DFT results

Q: What does MACE-MPA-0 (machine-learned potential) give for rhombohedral Hf2Ti2N3 (R3m, No. 160)?
A: The mean atomic volume is 12.0 A^3/atom.

Q: What does SevenNet-l3i5 (machine-learned potential) give for rhombohedral LiAgTa2O6 (R3, No. 146)?
A: The mean atomic volume is 11.9 A^3/atom.

Q: What does SevenNet-0 (machine-learned potential) give for trigonal InAlN2 (P3m1, No. 156)?
A: The mean atomic volume is 13.3 A^3/atom.

Q: What does DFT (LDA) give for rhombohedral gallium monophosphide (GaP) (R-3m, No. 166)?
A: The mean atomic volume is 20.1 A^3/atom.
Experimentally, GaP (F-43m) has a volume of 20.24 Å³/atom (diffraction).

Task: estimate the DFT-PBEsol result for rhombohedral ZrNb5N6 (R32, No. 155) (1.5 GPa).
Answer: mean atomic volume 10.6 A^3/atom

Q: What does Stillinger-Weber (force field) give for Hg2Zn3SeTe4 (Imm2) (-3% biaxial strain in the (001) plane)?
A: The mean atomic volume is 28.5 A^3/atom.

Q: What does PBE+D3(BJ) give for ReSSe (R3m)?
A: The mean atomic volume is 17.8 A^3/atom.

Task: estimate the DFT (LDA) result for NbMoS4 (P-6m2) (+0.5% uniaxial strain along [1-100]).
Answer: mean atomic volume 17.7 A^3/atom

Task: estimate the DFT-PBE result for trigonal Zn2SeTe (P3m1, No. 156).
Answer: mean atomic volume 26.5 A^3/atom

Q: What does PET-OMAD-S (machine-learned potential) give for orthorhombic Sn2PbSi (Pmm2, No. 25)?
A: The mean atomic volume is 32.1 A^3/atom.

Q: What does DFT-PBEsol give for BaSc2SnO6 (R32) (at 16 GPa)?
A: The mean atomic volume is 12.0 A^3/atom.

Q: What does PET-OMAD-S (machine-learned potential) give for rhombohedral PdHfO3 (R-3, No. 148) (under uniaxial strain of +2% in the [0001] direction)?
A: The mean atomic volume is 12.3 A^3/atom.

Task: estimate the DFT-PBEsol result for tetragonal MoWO6 (P4mm, No. 99) ((110) plane strained biaxially by -1.2%).
Answer: mean atomic volume 13.6 A^3/atom

Task: estimate the DFT-PBE result for AuIn3Sn4 (C2/m).
Answer: mean atomic volume 28.8 A^3/atom

Q: What does DFT-PBE give for orthorhombic InSbPAs (Pmm2, No. 25)?
A: The mean atomic volume is 24.5 A^3/atom.

Task: estimate the GFN1-xTB (tight binding) result for tetragonal Pb5STe4 (I4/mmm, No. 139) ((001) plane strained biaxially by -0.75%).
Answer: mean atomic volume 28.3 A^3/atom

Q: What does PBE+D4 give for orthorhombic InAlAsSb (Pmm2, No. 25) ((001) plane strained biaxially by +1%)?
A: The mean atomic volume is 28.8 A^3/atom.

Task: estimate the DFT-PBE result for monoclinic HfTi3Si4 (Pm, No. 6) (under uniaxial strain of +1% in the [010] direction).
Answer: mean atomic volume 15.6 A^3/atom

Q: What does PET-OMAD-S (machine-learned potential) give for tetragonal In2GaAs3 (I-4m2, No. 119) ((001) plane strained biaxially by -1.5%)?
A: The mean atomic volume is 26.0 A^3/atom.

Task: estimate the PET-OMAD-S (machine-learned potential) result for tetragonal SiNbN2 (I4_1/amd, No. 141).
Answer: mean atomic volume 9.5 A^3/atom

Q: What does DFT (LDA) give for trigonal Ga2AlSbAs2 (P3m1, No. 156)?
A: The mean atomic volume is 24.1 A^3/atom.

Task: estimate the DFT-r2SCAN result for AlTaO4 (Cmc21) (-0.75% biaxial strain in the (001) plane).
Answer: mean atomic volume 11.8 A^3/atom
In experiments on unstrained AlTaO4 (C2/m), the volume is 11.73 Å³/atom (diffraction).

Task: estimate the PET-OMat-S (machine-learned potential) result for W5Mo2 (Fmmm) (+1.5% biaxial strain in the (001) plane).
Answer: mean atomic volume 16.3 A^3/atom

Task: estimate the GFN1-xTB (tight binding) result for monoclinic GeSi2 (Cm, No. 8) ((001) plane strained biaxially by -0.75%).
Answer: mean atomic volume 22.5 A^3/atom